Computed values

RbAgHfTe3 in P21/m
functional: DFT (r2SCAN)
energy of formation: -0.93 eV/atom

Zr$_{6}$ZnN in R$\bar{3}$, rhombohedral
functional: DFT (r2SCAN)
density: 6.56 g/cm³
energy above competing phases: 142 meV/atom
cohesive energy: 5.54 eV/atom
states at Fermi level: 0.74 per eV per atom

(201) ScTi$_{3}$N$_{4}$ surface in Cmmm, orthorhombic, sites: 1
functional: RPA, on RPBE's structures
adsorption energy of CO in the RPA: -0.36 eV

ScRuSi in P-62m, (11-21) surface
functional: DFT (r2SCAN)
adsorption energy of H by r2SCAN: -1.128 eV

(11$\bar{2}$0) MgZnTeS surface in P3m1, trigonal
functional: r2SCAN+rVV10
ionization energy: 5.59 eV

(011) CaRh$_{2}$Si surface in Pnma, orthorhombic
functional: DFT (r2SCAN)
work function: 2.77 eV

BiNbO4 in Cmc21
functional: hybrid DFT (HSE06)
calculated least direct gap: 3.99 eV
calculated band gap with spin-orbit coupling: 3.54 eV
density: 7.25 g/cm³
energy above competing phases: 27 meV/atom
experiment: BiNbO4 (P-1): band gap = 3.36 eV (powder, diffuse reflectance); BiNbO4 (phase not stated): band gap = 3.5 eV, density = 7.297 g/cm³ (from XRD lattice parameters)

La$_{5}$In$_{2}$Bi$_{2}$ in Cmce, orthorhombic
functional: DFT (r2SCAN)
mean energy of a set of vacancies: 1.55 eV